Computed values

| Compound | Space group | System | Functional | Remark | Result | measured |
|---|---|---|---|---|---|---|
| molybdic oxide | Pna2_1 | - | r2SCAN meta-GGA | signs depend on the cell's orientation | SHG coefficient d33 -11.4 pm/V; SHG coefficient d32 2.08 pm/V; SHG coefficient d31 0.61 pm/V | - |
| Sc2 Se1 | Cmcm | - | r2SCAN meta-GGA | - | intrinsic resistivity at 300 K 60.0 micro-ohm cm | - |
| Mg2CdSeS2 | Cmc21 | - | r²SCAN+rVV10 | - | average on-site harmonic force constant for magnesium 110 N/m; average on-site harmonic force constant for cadmium 93 N/m; average on-site harmonic force constant for selenium 119 N/m; average on-site harmonic force constant for sulfur 127 N/m | - |
| K1 P1 Pb1 S4 | Pnma | - | r²SCAN+rVV10 | has imaginary modes | softest phonon mode frequency (negative if unstable) -32 cm⁻¹; maximum phonon wavenumber 587 cm⁻¹; highest LO phonon frequency at Γ 587 cm⁻¹ | - |
| As2 Be1 | C2/c | - | HSE06 + SOC | - | undoped Seebeck coefficient at 600 K in the density-of-states scattering model 593 uV/K; undoped Seebeck coefficient at 900 K in the density-of-states scattering model 356 uV/K | - |
| In2 S3 Si1 | P-1 | n-type carriers | r²SCAN + SOC | The undoped crystal's own electrons and holes change the coefficient by 10 μV/K or more up to 10¹⁸ per cm³ at 900 K, and the second set's often at heavier doping and lower temperature too. Those values hang on the gap, and on giving electrons and holes the same relaxation time. r2SCAN usually makes a gap too narrow. HSE06 gives these bands a gap of 1.02 eV | (S²σ/τ)_max at T = 300 K 10 ×10¹⁰ W/(m K² s); (S²σ/τ)_max at T = 600 K 25 ×10¹⁰ W/(m K² s); (S²σ/τ)_max at T = 900 K 40 ×10¹⁰ W/(m K² s) | - |
| Ag1 As2 Nb1 O8 | P-3m1 | - | r2SCAN meta-GGA | has imaginary modes; without LO-TO splitting | highest optical phonon frequency at Γ 1028 cm⁻¹ | - |
| CoAlO3 | R-3 | at 600 K | r²SCAN+U | - | phonon thermal conductivity along the a axis 18 W/m-K; lattice thermal conductivity κl in the b direction 18 W/m-K; c-axis phonon thermal conductivity kph 17 W/m-K | - |
| Cr1 Cu1 S4 Sn1 | Imma | - | r2SCAN meta-GGA | - | Cu root mean square displacement (1D RMSD) at 0 K 0.050 angstrom; Cr root mean square displacement (1D RMSD) at 0 K 0.041 angstrom; Sn root mean square displacement (1D RMSD) at 0 K 0.036 angstrom; S root mean square displacement (1D RMSD) at 0 K 0.047 angstrom | - |
| Al1 Co1 Mn2 | F-43m | - | r2SCAN meta-GGA | - | formation energy from the elements -0.29 eV per atom | - |
| Cu1 Gd1 O3 | R-3c | - | r2SCAN meta-GGA | without LO-TO splitting | highest optical phonon frequency at Γ 612 cm⁻¹ | - |
| O4 Rh1 Sb1 | I4_1md | holes | HSE06 + SOC | - | thermoelectric power at 600 K and a carrier density of 1e+18 cm⁻³ 812 uV/K; thermoelectric power at 600 K and a carrier density of 1e+19 cm⁻³ 614 uV/K; thermoelectric power at 600 K and a carrier density of 1e+20 cm⁻³ 416 uV/K; thermoelectric power at 600 K and a carrier density of 1e+21 cm⁻³ 218 uV/K | - |
| Ge1 Mg1 Se3 | P2_1/m | - | r²SCAN and r²SCAN+rVV10 | has imaginary modes | static dielectric constant ε0 9.8 | - |
| Al2 Ca2 Se5 | P-3m1 | 600 K | r²SCAN+rVV10 | - | median phonon mean free path for heat conduction 17 nm; median velocity of the phonons responsible for heat conduction 2.1 km/s; median phonon scattering time for heat-carrying modes 7.7 ps | - |
| WMoS4 | P-6m2 | holes | HSE06 + SOC | - | thermoelectric power at 300 K and a carrier density of 1e+18 cm⁻³ 445 uV/K; thermoelectric power at 300 K and a carrier density of 1e+19 cm⁻³ 251 uV/K; thermoelectric power at 300 K and a carrier density of 1e+20 cm⁻³ 89 uV/K; thermoelectric power at 300 K and a carrier density of 1e+21 cm⁻³ 29 uV/K | - |
| ZrNiSi | Pnma | electrons | r²SCAN + SOC | The undoped crystal's own electrons and holes change the coefficient by 10 μV/K or more up to 10²¹ per cm³ at 300 K, up to 10²¹ at 600 K and up to 10²¹ at 900 K, and the second set's often at heavier doping and lower temperature too. Those values hang on the overlap, and on giving electrons and holes the same relaxation time. HSE06 gives these bands no gap | thermoelectric power at 300 K and a carrier density of 1e+18 cm⁻³ -42 uV/K; thermoelectric power at 300 K and a carrier density of 1e+19 cm⁻³ -43 uV/K; thermoelectric power at 300 K and a carrier density of 1e+20 cm⁻³ -48 uV/K; thermoelectric power at 300 K and a carrier density of 1e+21 cm⁻³ -60 uV/K | - |
| F6 K1 Ni1 Rb2 | I4/mmm | - | r²SCAN+U and HSE06 | has imaginary modes | static dielectric constant ε0 7.1 | - |
| Cd1 Pt3 | Cmmm | - | r2SCAN meta-GGA | - | Pt phonon band center 109 cm⁻¹; Cd phonon band center 144 cm⁻¹ | - |
| KBePO4 | Pna21 | - | r2SCAN meta-GGA | - | elastic constant C44 53.6 GPa; elastic constant C55 30.4 GPa; elastic constant C66 50.3 GPa | - |
| RuB2 | Pmmn | - | r2SCAN meta-GGA | - | ħω_p 3.6 eV; Fermi-surface rms of the electron group velocity 0.50 ×10⁶ m/s; density of states at the Fermi level for both spins 0.18 per eV per atom; electron-phonon coupling parameter λep 0.39; electron–phonon transport coupling constant λtr 0.41; phonon energy ħω where cumulative λtr(ω) reaches λtr/2 24 meV | electron–phonon coupling constant 0.37 (polycrystal, by McMillan's formula, McMillan formula) |
| HgC4N2H4Cl2 | Imma | - | r²SCAN+rVV10 | - | average on-site harmonic force constant for mercury 86 N/m; average on-site harmonic force constant for carbon 820 N/m; average on-site harmonic force constant for nitrogen 614 N/m; average on-site harmonic force constant for hydrogen 232 N/m; average on-site harmonic force constant for chlorine 46 N/m | - |
| anatase titania | I4_1/amd | - | r2SCAN meta-GGA | - | electron Fröhlich coupling constant 1.51; e⁻ polaron binding energy 149 meV; e⁻ polaron eff. mass 0.93 m_e; dimensionless Fröhlich hole–phonon coupling constant 2.33; polaron binding energy for holes 236 meV; m_pol (holes) 2.8 m_e | - |
| Cu1 Eu1 Sb1 | P6_3/mmc | - | r2SCAN meta-GGA | - | computed band gap including spin-orbit coupling 0.00 eV | - |
| tin(II) oxide carbodiimide | Pccn | holes | HSE06 + SOC | - | (S²σ/τ)_max at T = 300 K 3.3 ×10¹⁰ W/(m K² s); (S²σ/τ)_max at T = 600 K 9.1 ×10¹⁰ W/(m K² s); (S²σ/τ)_max at T = 900 K 16 ×10¹⁰ W/(m K² s) | - |